First-principles data

LiNbO3-type nickel(II) titanate, -2% (0001) biaxial strain / PBE / volume: 10 Å³/atom; vs measured: unstrained NiTiO3 (R-3): volume = 10.11 Å³/atom (diffraction)